compound & space group & functional & incompressibility [GPa] & experimental value \\
\hline
Hf4Zr12C15 & Im-3m & r2SCAN meta-GGA & 222 & - \\
titanium diboride & I4$_{1}$/amd & DFT (PBEsol) & 272 & TiB2 (P6/mmm): bulk modulus = 260 GPa (powder, high-pressure X-ray diffraction) \\
Ti2V2Mo6ZnGe3C8 & Cm & r2SCAN meta-GGA & 231 & - \\
Ta10Ir2Ga3 & Pnnm & r2SCAN meta-GGA & 220 & - \\
Li6Zn6V5SbO24 & P1 & r2SCAN meta-GGA & 72 & - \\
Nb$_{6}$InTe$_{3}$Se$_{5}$ & P$\bar{6}$ & r2SCAN meta-GGA & 79 & - \\
SnTaS3 & P-1 & r²SCAN+rVV10 & 40 & - \\
Mg$_{4}$CaSe$_{4}$S & I4/m & r²SCAN+rVV10 & 66 & - \\
Ta$_{2}$HfB$_{6}$ & P6/mmm & DFT (PBEsol) & 300 & - \\
Sn$_{3}$Ti$_{4}$FeO$_{16}$ & C2/m & r²SCAN+U & 206 & - \\
SrBi2B4O10 & P-1 & r2SCAN meta-GGA & 59 & - \\
ZrMnGe & I4/mmm & r2SCAN meta-GGA & 114 & - \\
Be$_{5}$Ca & P6/mmm & DFT (PBEsol) & 85 & - \\
Pd$_{2}$Zr$_{3}$LiN & Fd$\bar{3}$m & r2SCAN meta-GGA & 147 & - \\
Al$_{12}$Gd$_{12}$O$_{35}$ & P1 & r2SCAN meta-GGA & 196 & - \\
MgGa2SiP4 & Pmn21 & r2SCAN meta-GGA & 83 & - \\